Computed values

At the PBEsol on HSE06 bands + spin-orbit coupling level, macedonite (lead titanate) (+1.2% shear strain between [100] and [001]) shows a directionally averaged hole mobility at 300 K of 61.16 cm2/V·s.
At the PBEsol on HSE06 bands + spin-orbit coupling level, indium nitride (InN) (+1.5% shear strain between [1-100] and [0001]) shows a directionally averaged hole mobility at 300 K of 63.14 cm2/V·s. As measured, unstrained InN (wurtzite, P63mc) has a hole mobility of 30 cm²/(V s) (300 K).
According to PBEsol on HSE06 bands + spin-orbit coupling, 2H-Si0.5Ge0.5 (at 6 GPa) (remark: doubtful: the k-mesh, or the interpolation on it, may be too coarse) has a directionally averaged hole mobility at 300 K of 6923 cm2/V·s, a basal-plane hole mobility at 300 K of 8903 cm2/V·s and a μ_h (∥ c, 300 K) of 2963 cm2/V·s.
According to PBEsol on HSE06 bands + spin-orbit coupling, TiSiC2 (P-4m2) (at 3 GPa) has a directionally averaged hole mobility at 300 K of 235.5 cm2/V·s, a basal-plane hole mobility at 300 K of 144.0 cm2/V·s and a μ_h (∥ c, 300 K) of 418.6 cm2/V·s.
According to PBEsol on HSE06 bands + spin-orbit coupling, 2H-molybdenum ditelluride (P63/mmc) (+1% biaxial strain in the (0001) plane) has a directionally averaged hole mobility at 300 K of 94.76 cm2/V·s, an average hole drift mobility in the plane of strain at 300 K of 114.0 cm2/V·s and a hole mobility perpendicular to the strained plane at 300 K of 56.37 cm2/V·s.
According to PBEsol on HSE06 bands + spin-orbit coupling, AlB3P4 (Cm) (+1.6% biaxial strain in the (010) plane) (remark: doubtful) has a directionally averaged hole mobility at 300 K of 710.0 cm2/V·s, an average hole drift mobility in the plane of strain at 300 K of 301.7 cm2/V·s and a hole mobility perpendicular to the strained plane at 300 K of 1526 cm2/V·s.
At the PBEsol on HSE06 bands + spin-orbit coupling level, Y2CS (R3m) (-2.25% biaxial strain in the (11-20) plane) (remark: doubtful) shows a directionally averaged hole mobility at 300 K of 88.16 cm2/V·s and an average hole drift mobility in the plane of strain at 300 K of 115.1 cm2/V·s.
At the PBEsol on HSE06 bands + spin-orbit coupling level, GeSi2 (I-4m2) (+2.4% uniaxial strain along [001]) shows a directionally averaged hole mobility at 300 K of 3815 cm2/V·s, a longitudinal hole mobility μ_h (along the stress, T = 300 K) of 3374 cm2/V·s and a μ_p (⊥ stress, avg., 300 K) of 4035 cm2/V·s.
According to PBEsol on HSE06 bands + spin-orbit coupling, ordered AlP0.5Sb0.5 (R3m) (at 2 GPa) (remark: doubtful: the k-mesh, or the interpolation on it, may be too coarse) has a directionally averaged hole mobility at 300 K of 697.0 cm2/V·s, a basal-plane hole mobility at 300 K of 974.8 cm2/V·s and a μ_h (∥ c, 300 K) of 141.4 cm2/V·s.
According to PBEsol on HSE06 bands + spin-orbit coupling, chalcopyrite ZnSiP2 (I-42d) (+1% biaxial strain in the (001) plane) (remark: doubtful) has a directionally averaged hole mobility at 300 K of 509.9 cm2/V·s, an average hole drift mobility in the plane of strain at 300 K of 441.6 cm2/V·s and a hole mobility perpendicular to the strained plane at 300 K of 646.4 cm2/V·s. Experimentally, unstrained ZnSiP2 (I-42d) has a hole mobility of 25 cm²/(V s) (295 K).
According to PBEsol on HSE06 bands + spin-orbit coupling, ordered Sc0.5Al0.5N (R-3m) (+1% biaxial strain in the (0001) plane) (remark: doubtful) has a directionally averaged hole mobility at 300 K of 349.1 cm2/V·s, an average hole drift mobility in the plane of strain at 300 K of 211.2 cm2/V·s and a hole mobility perpendicular to the strained plane at 300 K of 624.8 cm2/V·s.
According to PBEsol on HSE06 bands + spin-orbit coupling, ordered In0.25Ga0.5Al0.25P (P-4m2) (+0.5% biaxial strain in the (001) plane) (remark: doubtful) has a directionally averaged hole mobility at 300 K of 162.4 cm2/V·s, an average hole drift mobility in the plane of strain at 300 K of 172.0 cm2/V·s and a hole mobility perpendicular to the strained plane at 300 K of 143.2 cm2/V·s.